Simulation summary

1. Au2CuIn4 in R-3m: PET-OMat-S (machine-learned potential) VRH shear modulus G 13.95 GPa, E_Hill 39.03 GPa, second-order elastic constant C11 74.73 GPa, second-order elastic constant C12 62.26 GPa, second-order elastic constant C13 47.41 GPa, second-order elastic constant C33 119.4 GPa
2. Ba2ZnAl in Imm2: r²SCAN mean atomic volume 32.7 Å³ per atom
3. TaCo8 in I4/mmm, FM: PBEsol unit cell dimension a 7.507 Å, lattice parameter c 3.518 Å, crystal density 10.93 g/cm3, mean nearest-neighbour distance 2.403 Å
4. Ta2FeCu in P4/mmm: r²SCAN calculated band gap Eg 0.00 eV
5. L10 FeNi in P4/mmm, +1.2% uniaxial strain along [001]: PBEsol density of states within about 0.2 eV of the Fermi energy 0.634 states/eV per atom, average Fermi velocity 4.486 10⁵ m/s, spin polarization P close to the Fermi level -31.79 %, maximum atom-resolved spin moment 2.549 Bohr magnetons, E(ε) − E(0) 0.966 meV atom⁻¹, uniaxial stress σ (positive in tension) 2.436 GPa [experiment: unstrained Fe0.5Ni0.5 (alloy, Fm-3m): ordered moment = 2.54 μB (single crystal, for Fe, 300 K, disordered, neutron scattering)]
6. C22H12Te4 in P-1: r2SCAN+D3(BJ) mean atomic volume 12.8 Å³ per atom
7. ZnV2O6 (zinc metavanadate) in Amm2: LDA calculated minimum direct energy gap 1.553 eV [experiment: ZnV2O6 (C2/m): smallest direct gap = 2.6 eV (powder, diffuse reflectance)]
8. Ag3SO3F3 in R3: AM05 mean atomic volume 16.1 Å³ per atom
9. CrN (chromium nitride) in P6_3/mmc, uniaxially strained by -2% along [1-100]: MACE-MPA-0 (machine-learned potential) E(ε) − E(0) 2.889 meV atom⁻¹, uniaxial stress σ (positive in tension) -6.036 GPa
10. Ni5Pd in P4/mmm: PBEsol magnetic moment 0.57 μB/atom
11. ordered Cd0.5Zn0.5S0.25Se0.75 in R3m: HSE12s calculated minimum direct energy gap 1.735 eV
12. InGa3PBi3 in Pmm2: r²SCAN density of states within about 0.2 eV of the Fermi energy 0.094 states/eV per atom